Calculated properties

compound, space group, case, experimental value, functional, result
MnSe, R-3m, -, -, PBEsol, a 3.753 Å; cell length c 9.151 Å
tetragonal CuHf2Sb3, "P-4m2, #115", -, "a = 3.922, c = 8.595 Å (diffraction)", PBE, a 3.922 Å; cell length c 8.568 Å
rhombohedral ScGaO3, "R3c, #161", -, -, PBEsol, a 5.166 Å; cell length c 13.72 Å; density 5.111 g/cm3; average nearest-neighbour interatomic distance 1.959 Å; minimum interatomic distance 1.934 Å
orthorhombic PbCdSe2, "Pmn21, #31", -, -, PBEsol, a 4.025 Å; unit-cell parameter b 7.248 Å; cell length c 7.179 Å; density 7.572 g/cm3; average nearest-neighbour interatomic distance 2.811 Å; minimum interatomic distance 2.758 Å
orthorhombic TaNb3N4, "Pmm2, #25", -, -, r2SCAN, a 2.949 Å; unit-cell parameter b 5.758 Å; cell length c 5.108 Å; density 9.874 g/cm3; average nearest-neighbour interatomic distance 2.221 Å; average distance from N to its 6 nearest neighbors 2.230 Å
In2SeS, R3m, -, -, PBE+D3(BJ), a 3.949 Å; cell length c 24.44 Å; density 5.143 g/cm3; average nearest-neighbour interatomic distance 2.592 Å; average interlayer distance d 8.145 Å
tetragonal ZrNbCN, "P4/mmm, #123", "vanadium-on-Zr substitution, V doping level: 12.5%", -, PBE, "a 3.209 Å; cell length c 4.493 Å; doped-site bond distance d_avg, averaged over the 6 nearest neighbours 2.194 Å; relative change in volume per atom -1.919 %"
In2AlSb3, I-4m2, -, -, r2SCAN, a 4.541 Å; cell length c 19.32 Å
trigonal WMoN2, "P-3m1, #164", "Hf-on-W substitution (HfW), 1/9 substitution", -, PBEsol, "a 2.840 Å; cell length c 5.698 Å; doped-site bond distance d_avg, averaged over the 6 nearest neighbours 2.190 Å; relative change in volume per atom 0.923 %"
rock-salt ZrN, -, "B-on-N substitution (BN), 1/27 substitution", -, PBEsol, "a 4.562 Å; doped-site bond distance d_avg, averaged over the 6 nearest neighbours 2.296 Å; relative change in volume per atom 0.760 %"
MoS2, -, "In-on-Mo substitution (InMo) in a sheet, 1/12 substitution", -, PBEsol, "a 3.186 Å; z_max − z_min of the atomic positions 3.173 Å; doped-site bond distance d_avg, averaged over the 6 nearest neighbours 2.585 Å; relative change in area per atom 2.959 %"
Cd4Te3Se, P-43m, -, -, PBE, a 6.515 Å
rhombohedral GeSiCSn, "R3m, #160", "N-on-C substitution (NC), 1/7 substitution", -, PBE, a 3.788 Å; cell length c 18.48 Å; mean nearest-neighbor distance dNN of the dopant site 1.831 Å; relative change in volume per atom 0.548 %
hexagonal Ta2W3CN4, "P-6m2, #187", "P-on-C substitution (PC), 1/4 substitution", -, PBEsol, "a 2.919 Å; cell length c 14.43 Å; doped-site bond distance d_avg, averaged over the 6 nearest neighbours 2.327 Å; relative change in volume per atom 1.938 %"
tetragonal Zn4SnSiO8, "I-4, #82", -, -, PBEsol, a 7.149 Å; cell length c 6.743 Å
trigonal CoPtNi, "P3m1, #156", "Cu-on-Ni substitution (CuNi), Cu doping level: 25%", -, PBEsol, "a 2.624 Å; cell length c 6.221 Å; doped-site bond distance d_avg, averaged over the 12 nearest neighbours 2.588 Å; relative change in volume per atom 0.556 %"
orthorhombic SbSI, "Pnma, #62", "Pb-on-Sb substitution (PbSb), 1/8 substitution", -, PBE+D3(BJ), "a 8.501 Å; unit-cell parameter b 4.029 Å; cell length c 10.13 Å; doped-site bond distance d_avg, averaged over the 3 nearest neighbours 2.895 Å; relative change in volume per atom 0.433 %"
SnGeSe2, Pmc21, "Sb substituting for Sn, under -0.5% of biaxial strain in the (001) plane (on the ordered crystal's own axes), 12.5% Sb", -, rev-vdW-DF2, "a 4.012 Å; unit-cell parameter b 4.423 Å; cell length c 11.34 Å; doped-site bond distance d_avg, averaged over the 3 nearest neighbours 2.737 Å; relative change in volume per atom -0.220 %"
monoclinic W3GeSi5, "Cm, #8", "As-on-Si substitution (AsSi) (site 1 of 5), 1/15 substitution", -, PBEsol, "a 8.537 Å; unit-cell parameter b 3.232 Å; cell length c 9.690 Å; doped-site bond distance d_avg, averaged over the 10 nearest neighbours 2.661 Å; relative change in volume per atom 0.886 %"
Hf4WC5, R-3m, -, -, PBEsol, a 3.214 Å; cell length c 39.41 Å
W2TiMoO8, Cm, -, -, r2SCAN, a 9.652 Å; unit-cell parameter b 3.948 Å; cell length c 7.808 Å; interaxial angle β in the conventional cell 116.9 degrees
rhombohedral Ga7Al7SbAs13, "R3, #146", -, -, PBEsol, a 10.70 Å; cell length c 19.81 Å
BP, Imm2, under -1.2% of biaxial strain in the (110) plane, -, PBEsol, a 3.159 Å; unit-cell parameter b 3.208 Å; cell length c 4.467 Å
Co4GeSi3, R3, -, -, PBEsol, a 6.250 Å; cell length c 7.705 Å